First-principles data

Calculations on Cr3Au5 (Cmmm) with PET-OMat-S (machine-learned potential) (remark: not the ground state) yield an atomic volume of 17.2 Å^3/atom.
With r²SCAN, we obtain for CaMg2Hf9C3 (P-3m1) an atomic volume of 19.0 Å^3/atom.
With MACE-MPA-0 (machine-learned potential), we obtain for Ir2B3 (P63/mmc) (on the lattice of Co2B3) (remark: doubtful: it relaxed to a cell whose proportions differ from the given one's by over 8%) a bulk modulus B of 777 GPa.
With r2SCAN-L, we obtain for Hf3In2 (R-3m) a theoretical E_gap of 0.00 eV.
With SCAN+rVV10, we obtain for MoRe2B4 (Immm) a density of states within about 0.2 eV of the Fermi energy of 0.431 states/eV per atom.
With TASK, we obtain for Hg3SnS4 (Pm-3m) a density of states within about 0.2 eV of the Fermi energy of 0.158 states/eV per atom.
With optB88-vdW, we obtain for MnFeCo3Pd3 (P4mm) (in the MnFeCo3Ni3 lattice) a magnetic moment per atom of 0.99 μB/atom.
With MACE-MPA-0 (machine-learned potential), we obtain for AgAlSiO4 (I-4) a formation energy of -2.39 eV atom⁻¹.
Calculations on L10 PtFe (P4/mmm) (+1.6% biaxial strain in the (001) plane) with optB88-vdW (remark: not the ground state) yield a magnetic moment per atom of 0.00 μB/atom. Experiment gives unstrained PtFe (P4/mmm) a net moment of 1.7 μB/atom.
Calculations on ScGa2YN4 (Pmm2) with RPA@r2SCAN yield a formation energy of -0.98 eV atom⁻¹.
With r2SCAN0, we obtain for Pb2Sn2MgCdSe6 (C2) a theoretical E_gap of 1.39 eV.
With r²SCAN, we obtain for In4NPAs2 (P-4m2) a stiffness matrix element C44 of 40.19 GPa, a Poisson's ratio (Hill) of 0.308, a hardness (Vickers, empirical estimate) of 4.829 GPa, a vL (polycrystal) of 4.520 km/s, a vt (polycrystal) of 2.380 km/s and a θD^el of 274.5 K.
Calculations on Pt7Cu (Fm-3m) with HSE06 yield a density of states within about 0.2 eV of the Fermi energy of 0.701 states/eV per atom.
Calculations on Li2Cu2CrTe4 (C2/m) with HSE06 (remark: doubtful: it includes the strain energy of another functional's geometry) yield a formation energy of -0.53 eV atom⁻¹.
With GGA-PBEsol, we obtain for In2S2Se (I41md) a mass density of 4.068 g/cm³, a mean nearest-neighbour distance of 2.483 angstrom, a lattice parameter a of 7.331 angstrom, a lattice parameter c of 11.32 angstrom and a mean In-site bond distance (CN = 4) of 2.516 angstrom.
With SevenNet-l3i5 (machine-learned potential), we obtain for Cs4KCuO2Se (P4/mmm) (remark: without LO-TO splitting) a top zone-centre optical mode of 623 1/cm.
With MS2, we obtain for SnPtS4 (C2/m) (remark: doubtful: it includes the strain energy of another functional's geometry) a formation energy of -0.45 eV atom⁻¹.
Calculations on In2AlGaSe4 (P1) with GGA-PBEsol yield a lattice parameter a of 6.167 angstrom, a b of 6.279 angstrom, a lattice parameter c of 6.840 angstrom, a mass density of 5.172 g/cm³, a mean nearest-neighbour distance of 2.568 angstrom and a distance from aluminum to the closest atom in its first coordination shell of 2.406 angstrom.
With r²SCAN, we obtain for Ge3Si2C (P3m1) (P = 6 GPa) a theoretical E_gap of 0.00 eV.
With HSE06, we obtain for Ca2CoO3 (C2/m) (remark: not the ground state) a magnetic moment per atom of 0.00 μB/atom.
Calculations on C22H12S2 (P21) (shear strain of +4.5% between the [010] and [100] directions) with B3PW91 (remark: doubtful: the cells may differ in a second way, such as a distortion that only some of them made, so their differences needn't come from the stated change) yield a theoretical direct band gap of 2.451 eV.
With MS1, we obtain for CoNi4Al5 (P3m1) (P = 2 GPa) a magnetic moment per atom of 0.21 μB/atom.
Calculations on HfSn3S8 (P3m1) with PET-OMat-S+D3(BJ) (machine-learned potential) yield a formation energy of -0.84 eV atom⁻¹.
With LDA, we obtain for C5H3BrN2O2 (P1) (P = 4 GPa) an electron effective mass m* of 1.51 m_e.
With PET-OMat-S (machine-learned potential), we obtain for Fe8Sn (I4/mmm) an atomic volume of 12.8 Å^3/atom.
Calculations on CH3SiNO (Pnma) with rVV10 yield an atomic volume of 12.2 Å^3/atom.
With SOGGA, we obtain for Fe9Al2Ga (C2/m) (Immm ordered phase) a density of states within about 0.4 eV of the Fermi energy of 1.008 states/eV per atom, a spin polarization near EF of -23.97 % and a largest single-site spin moment (m_max) of 2.341 Bohr magnetons.
Calculations on NiO (Fm-3m) (spins alternating (111) planes) with HSEsol yield a theoretical E_gap of 4.46 eV. As measured, NiO (Fm-3m) has a band gap of 4.2 eV (probably optical gap).
Calculations on PtV2SnS8 (P2/m) with HSE06+D3(BJ) yield a formation energy of -0.76 eV atom⁻¹.
With HSE06+D3(BJ), we obtain for C20H20F6O4PS12 (P-1) a density of states within about 0.4 eV of the Fermi energy of 0.062 states/eV per atom.
With rev-vdW-DF2, we obtain for Bi4Sb2Se9 (Cm) an atomic volume of 28.4 Å^3/atom.
Calculations on Chevrel-phase Mo3S4 (P = 9 GPa) with r²SCAN yield an atomic volume of 17.5 Å^3/atom. When Mo3S4 (R-3) at ambient pressure is measured, the volume is 18.99 Å³/atom (diffraction).